First-principles data

| formula | space group | case | method | remark | result | measured |
|---|---|---|---|---|---|---|
| monoclinic LuO$_{2}$ | C2/m | - | PBEsol | - | elastic-constant Debye temperature T$_{D}$ 408.5 K | - |
| orthorhombic Y$_{2}$Cu$_{2}$Sn | Cmmm | - | r2SCAN | without LO-TO splitting | highest-frequency Γ mode without LO–TO splitting 198 cm^-1 | - |
| orthorhombic magnesium silicon nitride | Pna2$_{1}$ | under biaxial strain of +0.75% in the (100) plane | r2SCAN | - | lowest optical phonon frequency at Γ (imaginary shown as negative) 222.8 cm^-1; average ε$_{∞}$ 4.091; direction-averaged n(0) 2.022 | - |
| cubic H (hydrogen) | Pa-3 | - | HSE06+D3 | - | calculated lowest direct band-gap energy E$_{dir}$ 11.47 eV | H2 (solid, P63/mmc): band gap = 15.0 eV (solid molecular hydrogen) |
| ZrTaW8 | P-1 | - | HSE06 | without LO-TO splitting | highest-frequency Γ mode without LO–TO splitting 279 cm^-1 | - |
| tetragonal CuO (cupric oxide) | P4$_{2}$/mmc | - | optB88-vdW | - | lowest optical phonon frequency at Γ (imaginary shown as negative) 175.8 cm^-1 | - |
| hexagonal RbH (rubidium hydride) | P6$_{3}$/mmc | - | r2SCAN+D4 | - | atomic volume 26 Å^3/atom | RbH (Fm-3m): volume = 27.50 Å³/atom (diffraction) |
| tetragonal YCo$_{2}$Ge$_{2}$ | I4/mmm | +3% (001) biaxial strain, out-of-plane dimension fixed | PBEsol | without LO-TO splitting | highest-frequency Γ mode without LO–TO splitting 278 cm^-1 | - |
| hexagonal LaIr$_{3}$Cu$_{2}$ | P6/mmm | - | r2SCAN | - | density of states within about 0.2 eV of the Fermi energy 0.736 states/eV per atom; polarization-averaged intraband plasma energy 3.502 eV; unscreened plasma energy in the basal plane 3.485 eV; ħω_p,c 3.538 eV; product of resistivity and electron mean free path, averaged over directions 15.15 10⁻¹⁶ Ω m²; in-plane ρλ product 16.69 10⁻¹⁶ Ω m² | - |
| orthorhombic Cu$_{2}$SiO$_{3}$ | Cmc2$_{1}$ | under biaxial strain of -0.8% in the (100) plane | PET-MAD-S 1.6+D3(BJ) (machine-learned potential) | - | atomic volume 12 Å^3/atom | - |
| tetragonal Hf$_{3}$TaV$_{2}$ | P4mm | - | PBEsol | - | density of states within about 0.4 eV of the Fermi energy 1.313 states/eV per atom; enthalpy of mixing ΔH$_{mix}$ from the P4/nmm end members Ta$_{2}$V and Hf$_{2}$V 57.00 meV/atom | - |
| tetragonal InP (indium phosphide) | I4/m | - | SOGGA | - | density of states within about 0.2 eV of the Fermi energy 0.383 states/eV per atom | - |
| InGa4Al3Sb8 | R3m | - | r2SCAN | - | a-axis lattice constant 4.387 angstrom; lattice parameter c 85.94 angstrom; volumetric mass density 5.038 g cm⁻³; nearest-neighbor distance averaged over all atoms 2.670 angstrom | - |
| tetragonal MgCu$_{2}$SnSe$_{4}$ | I-4 | - | r2SCAN50 | - | atomic volume 24 Å^3/atom | - |
| trigonal ZrTi$_{2}$Ni$_{3}$Si$_{3}$ | P3m1 | - | PBEsol | - | bulk modulus 166 GPa | - |
| rhombohedral MgTiN$_{2}$ | R-3m | - | HSE06 | - | a-axis lattice constant 2.998 angstrom; lattice parameter c 14.90 angstrom; volumetric mass density 4.303 g cm⁻³; nearest-neighbor distance averaged over all atoms 2.100 angstrom; distance from titanium to the closest atom in its first coordination shell 2.069 angstrom; largest Ti–ligand distance in the first coordination shell 2.069 angstrom | - |
| TaNb3Se2 | P4mm | +3% biaxial strain in the (001) plane, other dimensions held | HSE12s+SOC | - | density of states within about 0.2 eV of the Fermi energy 0.469 states/eV per atom | - |
| Sc2InAlN4 | P4mm | - | PET-MAD-S 1.6 (machine-learned potential) | - | lowest optical phonon frequency at Γ (imaginary shown as negative) -181.2 cm^-1 | - |
| Mg2LaPd2 | I4/mmm | - | HSE06 | - | density of states within about 0.2 eV of the Fermi energy 0.413 states/eV per atom | - |
| Cd2Sn2P3Sb | C2 | - | PET-OMat-S (machine-learned potential) | - | lowest optical phonon frequency at Γ (imaginary shown as negative) 47.27 cm^-1 | - |
| monoclinic BiRhBr$_{6}$ | C2 | - | RS-DDH+SOC | - | calculated lowest direct band-gap energy E$_{dir}$ 2.756 eV | - |
| rhombohedral In$_{2}$Al$_{2}$P$_{3}$Sb | R3m | - | r2SCAN+rVV10 | - | effective mass of electrons 0.12 mₑ | - |
| Cd3HgSeTe3 | Pmm2 | - | PBEsol | - | lowest optical phonon frequency at Γ (imaginary shown as negative) 23.29 cm^-1; lattice thermal conductivity (κ$_{xx}$ + κ$_{yy}$ + κ$_{zz}$)/3 at room temperature 1.891 W/(m K); orientation-averaged phonon thermal conductivity at room temperature for isotopically pure material 1.900 W/(m K) | - |
| Mg3YCu4 | P4/mmm | - | r2SCAN | - | volumetric mass density 5.118 g cm⁻³; nearest-neighbor distance averaged over all atoms 2.756 angstrom; a-axis lattice constant 4.568 angstrom; lattice parameter c 6.468 angstrom; mean distance d$_{avg}$ of the 14 nearest atoms from the Cu site 2.986 angstrom | - |